First-principles data

antiperovskite Co3ZnN was studied in DFT (r2SCAN), where its G-modulus equals 109 GPa and its Young's modulus of elasticity equals 280 GPa.
BiGaTeO6 (P-31c) was studied in hybrid DFT (HSE06), where its calculated electronic band gap equals 3.62 eV. Measurements on BiGaTeO6 (P312) find a band gap of 3.49 eV (298 K, UV-vis diffuse reflectance).
Within DFT (r2SCAN), Hf2NiGe2PS (P-3m1) is found to have a ΔHf of -0.81 eV/atom.
Within DFT (r2SCAN), PbGe24Si11O72 (P222) is found to have a density ρ of 3.45 g/cm^3 and a cohesive energy per atom of 5.33 eV/atom.
The (21-31) surface of Hf2W3Re (R-3m) was studied in DFT (r2SCAN), where its electron work function equals 3.86 eV.
Within hybrid DFT (HSE06), Ca5Mg4N6 (C2/m) is found to have a calculated electronic band gap of 2.87 eV.
CuRh2Se2S2 (F-43m) was studied in DFT (r2SCAN), where its density ρ equals 6.41 g/cm^3, its E_compound − E_competing phases equals 14 meV/atom, its cohesive energy per atom equals 4.19 eV/atom and its DOS at the Fermi level equals 0.78 per eV per atom.
Within hybrid DFT (HSE06), Li4CaGd2Al2N6 (C2/m) is found to have a calculated direct gap Eg^dir of 3.19 eV and a calculated E_gap with SO coupling of 3.16 eV.
Within r²SCAN+rVV10, NdOI (P4/nmm) (remark: 4f moments left out) is found to have a magnetization M of 0.00 Bohr magnetons per atom.
Within hybrid DFT (HSE06), Mg2Pt2Sc2O9 (P-3c1) is found to have a V/N of 11.0 Å³ per atom.
Within hybrid DFT (HSE06), mariinskite (BeCr2O4) is found to have a ΔHf of -2.52 eV/atom.
Within r²SCAN+rVV10, PbHgZn5In8Se20 (I-4) is found to have a magnetization M of 0.00 Bohr magnetons per atom.
LaGdUO6 (Imm2) was studied in a search for hops corrected in HSE06 (with a learned potential, which alone relaxed some or all structures), where its O vacancy migration barrier along the lowest-energy path (HSE06) equals 0.44 eV.
Within DFT (r2SCAN), SrLa12Sn2TcO24 (P1) is found to have a G-modulus of 36 GPa and a Young's modulus of elasticity of 98 GPa.
Within hybrid DFT (HSE06), Na7Mg8Au7HfSn3Sb2O28 (P1) is found to have a calculated electronic band gap of 1.83 eV.
FeNiP (P-62m) was studied in DFT (r2SCAN), where its bulk modulus B equals 170 GPa.